DFT results

- NbW₃SSe₇ in P3m1, No. 156, under 3 GPa: GFN1-xTB (tight binding) electronic density of states near the Fermi level (within about 0.4 eV) 0.338 states/eV per atom
- MgMn4Se2Te3 in I-4m2, spins alternating (110) planes: r2SCAN meta-GGA total magnetic moment per atom 0.00 μB per atom
- SiO2 in P21/c: DD-PBE0 theoretical VBM–CBM gap 9.98 eV [lab value: SiO2 (hexagonal, P3121): band gap 8.9 eV (direct)]
- ordered Sn₁.₅Si₁.₅Pb in P3m1, No. 156: HSE06 hybrid DFT mean atomic volume 30.3 Å3/atom
- BeTe in F-43m, No. 216: DFT-LDA theoretical VBM–CBM gap 1.88 eV [lab value: band gap 2.8 eV (indirect)]
- ZrAl₂ in P6₂22, No. 180: PET-OMat-S (machine-learned potential) ΔHf -0.16 eV atom⁻¹ [lab value: ZrAl2 (P63/mmc): formation enthalpy -162 kJ/mol, or -0.5597 eV/atom (Knudsen effusion)]
- Y₄IrTe₃ in Cmmm, No. 65, ordered, space group Cmmm: PET-OMAD-S (machine-learned potential) mean atomic volume 27.2 Å3/atom
- ZnInGaSe₃Te in P1, No. 1, P1-ordered, unlike-pair fraction 50%: DFT (PBEsol) E − E(P1 order, 100% unlike pairs) 10.65 meV/atom